First-principles data

Compound & Symmetry & Case & expt. & Functional & Computed bandgap [eV] \\
\hline
In$_{2}$Sc$_{4}$YN$_{7}$ & R3m & biaxial ε$_{∥}$ = -3%, (11$\bar{2}$0) plane & - & AM05 & 0.6 \\
NbYO$_{4}$ & I$\bar{4}$m2 & biaxial ε$_{∥}$ = +2.4%, (100) plane & unstrained NbYO4 (C2/c): optical gap 4.3 eV (luminescence excitation spectrum) & HSE06@PBE & 3.8 \\
BiSb & F-43m & - & - & DFT-HSE06 & 0.0 \\
LuRe2SiC & Cmcm & - & - & DFT-PBEsol & 0.0 \\
Sc$_{2}$YLaO$_{6}$ & P$\bar{3}$m1 & biaxial ε$_{∥}$ = -1.5%, (0001) plane & - & RPBE & 3.3 \\
ordered InP$_{0.25}$As$_{0.75}$ & Pmm2 & biaxial ε$_{∥}$ = -2.4%, (001) plane & - & vdW-DF-cx & 0.0 \\
orthorhombic SiS$_{2}$ & Ibam & biaxial ε$_{∥}$ = +2.4%, (001) plane & - & HSE06@PBE & 3.8 \\
CuCo$_{2}$Li$_{3}$O$_{6}$ & C2/m & - & - & DFT-PBEsol & 0.0 \\
SnTiSe$_{4}$ & P2/m & biaxial ε$_{∥}$ = -2%, (100) plane & - & DFT (LDA) & 0.0 \\
LiMnF3 & R-3 & - & - & B3LYP & 5.8 \\
PbHfCs$_{4}$Cl$_{12}$ & R$\bar{3}$m & - & - & HSE06@PBE & 2.9 \\
demicheleite-(I) (BiSI) & Pnma & - & band gap 1.59 eV & PBE+D3(BJ) & 1.7 \\
TiO$_{2}$(B) & - & - & band gap 3.0 eV (TiO2 (B), n-type) & DFT-PBEsol & 2.8 \\
Pb$_{5}$Ge$_{11}$ & P3m1 & biaxial ε$_{∥}$ = +3%, (0001) plane & - & DFT-r2SCAN & 0.0 \\
GaAl2PAs2 & P3m1 & -0.75% uniaxial strain along [0001] & - & HSE06@PBE & 2.0 \\
InBN$_{2}$ & Pmmn & - & - & DFT-r2SCAN & 0.9 \\